We ran PBEsol on Bi3Al5Se3 (space group Pmm2) and found that its lowest q = 0 optical phonon frequency ν_opt (minus sign if imaginary) is 29.76 cm^-1.
When Zn4HgCdS6 (space group P3m1) is calculated with PET-OMat-S (machine-learned potential), the lowest q = 0 optical phonon frequency ν_opt (minus sign if imaginary) is 25.58 cm^-1.
We ran HSE06 on Ca2Rh3As (space group R-3m) (+0.5% biaxial strain in the (0001) plane) and found that its lowest q = 0 optical phonon frequency ν_opt (minus sign if imaginary) is 96.79 cm^-1.
When La3Rb3S3Te2Se (space group Cm) is calculated with r2SCAN, the lowest q = 0 optical phonon frequency ν_opt (minus sign if imaginary) is 55.35 cm^-1, the average high-frequency dielectric constant is 4.840 and the polarization-averaged long-wavelength refractive index is 2.200.
We ran HSE06 on In3AlP2Sb2 (space group P3m1) and found that its lowest q = 0 optical phonon frequency ν_opt (minus sign if imaginary) is 34.37 cm^-1.
When wurtzite CdTe (space group P63mc) (P = 4 GPa) is calculated with r2SCAN, the lowest q = 0 optical phonon frequency ν_opt (minus sign if imaginary) is 17.59 cm^-1.
When AlFe2Zr2 (space group Immm) ([100] axis strained uniaxially by +3%) is calculated with HSE12, the lowest q = 0 optical phonon frequency ν_opt (minus sign if imaginary) is 154.1 cm^-1.
When CuPtTi4 (space group P4/mmm) (using the Ti4PtAg cell parameters) is calculated with r2SCAN, the lowest q = 0 optical phonon frequency ν_opt (minus sign if imaginary) is 80.40 cm^-1.
When Cr3Si-type PtV3 (+0.8% equibiaxial strain in (001)) is calculated with PBEsol, the lowest q = 0 optical phonon frequency ν_opt (minus sign if imaginary) is 89.74 cm^-1.
When Mn3CrMo2 (space group R-3m) is calculated with r2SCAN, the lowest q = 0 optical phonon frequency ν_opt (minus sign if imaginary) is 135.7 cm^-1.
We ran AM05 on GaZnMg (space group F-43m) and found that its lowest q = 0 optical phonon frequency ν_opt (minus sign if imaginary) is 154.9 cm^-1.
When chalcostibite CuSbS2 (space group Pnma) (-1.2% equibiaxial strain in (100)) is calculated with r2SCAN, the lowest q = 0 optical phonon frequency ν_opt (minus sign if imaginary) is 34.79 cm^-1, the lattice thermal conductivity (κ_xx + κ_yy + κ_zz)/3 at room temperature is 3.547 W m⁻¹ K⁻¹ and the isotopically pure lattice thermal conductivity κ_pure at room temperature, averaged over x, y and z is 3.560 W m⁻¹ K⁻¹. Experiment gives unstrained CuSbS2 (Pnma) a thermal conductivity of 1.5 W/(m K) (300 K).